Simulation summary

tetragonal SmSbTe (space group P4/nmm, no. 129), shear strain of +0.75% between the [110] and [001] directions by PBEsol → net magnetization 1.8 μB/atom
VPtS4 (space group P2/m) by PBE+D3(BJ) → net magnetization 0.2 μB/atom
orthorhombic dilithium manganese silicate (space group Fmm2, no. 42) by PBEsol+U → net magnetization 0.0 μB/atom
orthorhombic Mn$_6$Pt$_5$Cu (space group Pmmm, no. 47) by SCAN → net magnetization 2.2 μB/atom
molysite (FeCl3) (space group R-3) by r2SCAN+rVV10 → net magnetization 0.0 μB/atom
tetragonal Na$_2$Cr$_2$MnO$_7$ (space group P$\bar{4}$2$_1$m, no. 113) by PBE+U → net magnetization 0.6 μB/atom
PdNi2 (space group I4/mmm), spins alternating (110) planes by WC → net magnetization 0.0 μB/atom
WReSe4 (space group P-6m2) by PBE+D3(BJ) → net magnetization 0.1 μB/atom
tetragonal Fe$_2$IrNi (space group P4/mmm, no. 123) by r2SCAN → net magnetization 2.0 μB/atom
FeCo2NiB2 (space group Fmm2), -3% biaxial strain in the (100) plane, other dimensions held by PBE → net magnetization 0.6 μB/atom
Heusler Co$_2$FeSn (space group Fm$\bar{3}$m, no. 225) by PBEsol → net magnetization 1.4 μB/atom; vs experimental value: Co2FeSn (Fm-3m): saturation moment per atom 1.295 μB (film, 5 K, magnetometry)
BiMnS3 (space group C2/m), +2.25% biaxial strain in the (010) plane by LDA → net magnetization 0.0 μB/atom